When ScYS [P4/nmm] is calculated with PET-MAD-S 1.6 (machine-learned potential) (remark: without LO-TO splitting), the highest-frequency Γ mode without LO–TO splitting is 343 cm^-1.
We ran DFT (PBEsol) on CoRuMo [P2_1/m] (remark: without LO-TO splitting) and found that its highest-frequency Γ mode without LO–TO splitting is 252 cm^-1.
We ran PET-OMat-S (machine-learned potential) on Ti2WRu3Si3 [Amm2] (remark: without LO-TO splitting) and found that its highest-frequency Γ mode without LO–TO splitting is 442 cm^-1.
We ran MACE-MPA-0 (machine-learned potential) on Ga2NiCoCa [P4_2/mmc] (remark: without LO-TO splitting) and found that its highest-frequency Γ mode without LO–TO splitting is 234 cm^-1.
When Zn2TlNaP2 [P-3m1] is calculated with DFT (PBEsol) (remark: without LO-TO splitting), the highest-frequency Γ mode without LO–TO splitting is 350 cm^-1.
When Ag2Li2RhO4 [C2/m] is calculated with SevenNet-l3i5 (machine-learned potential) (remark: without LO-TO splitting), the highest-frequency Γ mode without LO–TO splitting is 609 cm^-1.
When Al5Cu4Ir [P4/mmm] is calculated with PET-OMat-S (machine-learned potential) (remark: doubtful: it relaxed to a cell whose proportions differ from the given one's by over 8%; without LO-TO splitting), the highest-frequency Γ mode without LO–TO splitting is 366 cm^-1.
When indium monobismuthide (InBi) [P4/nmm] (+3% biaxial strain in the (100) plane) is calculated with DFT (PBEsol) (remark: without LO-TO splitting), the highest-frequency Γ mode without LO–TO splitting is 119 cm^-1.
We ran PET-OMAD-S (machine-learned potential) on MoHf4 [C2/m] (remark: without LO-TO splitting) and found that its highest-frequency Γ mode without LO–TO splitting is 188 cm^-1.
When Cu5Ni3 [P4mm] is calculated with EAM (force field) (remark: without LO-TO splitting), the highest-frequency Γ mode without LO–TO splitting is 267 cm^-1.
We ran DFT (PBEsol) on AuSbO2 [P6_3/mmc] (remark: without LO-TO splitting) and found that its highest-frequency Γ mode without LO–TO splitting is 605 cm^-1.
We ran CHGNet 0.3.0+D3(BJ) (machine-learned potential) on C6H4Br2O2Se [Pc] (at 1.5 GPa) (remark: without LO-TO splitting) and found that its highest-frequency Γ mode without LO–TO splitting is 3003 cm^-1.
When PdCo2PtSn2 [P3m1] is calculated with PET-OMat-S (machine-learned potential) (remark: without LO-TO splitting), the highest-frequency Γ mode without LO–TO splitting is 208 cm^-1.
When Ti6C5N [C2/m] is calculated with SevenNet-0 (machine-learned potential) (remark: without LO-TO splitting), the highest-frequency Γ mode without LO–TO splitting is 711 cm^-1.
We ran DFT (PBEsol) on Al5Ni2RuTi2 [P4/mmm] (remark: without LO-TO splitting) and found that its highest-frequency Γ mode without LO–TO splitting is 363 cm^-1.
When Ga2CdHf [P4/mmm] is calculated with DFT (PBEsol) (remark: without LO-TO splitting), the highest-frequency Γ mode without LO–TO splitting is 197 cm^-1.
We ran PET-OMat-S (machine-learned potential) on Sn2RuMnGd [I-4m2] (remark: without LO-TO splitting) and found that its highest-frequency Γ mode without LO–TO splitting is 225 cm^-1.
We ran hybrid DFT (HSE06) on Pb2CuBa [Cmcm] (remark: without LO-TO splitting) and found that its highest-frequency Γ mode without LO–TO splitting is 146 cm^-1.
When Al4Cu5Ni [P3m1] is calculated with SevenNet-l3i5 (machine-learned potential) (remark: without LO-TO splitting), the highest-frequency Γ mode without LO–TO splitting is 326 cm^-1.
We ran MACE-MPA-0 (machine-learned potential) on FeRuCaP2 [I-4m2] (remark: without LO-TO splitting) and found that its highest-frequency Γ mode without LO–TO splitting is 340 cm^-1.
We ran DFT (PBEsol) on CaZnSe2 [I-42d] (remark: without LO-TO splitting) and found that its highest-frequency Γ mode without LO–TO splitting is 235 cm^-1.
When ZnMnIn2F6 [Fm-3m] is calculated with DFT (r2SCAN) (remark: without LO-TO splitting), the highest-frequency Γ mode without LO–TO splitting is 472 cm^-1.
When alpha-cristobalite silicon(IV) oxide is calculated with DFT (PBEsol) (remark: without LO-TO splitting), the highest-frequency Γ mode without LO–TO splitting is 1185 cm^-1. When it is measured, the highest zone-centre phonon is 1196 cm⁻¹ (powder, infrared spectroscopy).
We ran MACE-MPA-0 (machine-learned potential) on Pd3MnTi4 [P4/mmm] (remark: without LO-TO splitting) and found that its highest-frequency Γ mode without LO–TO splitting is 249 cm^-1.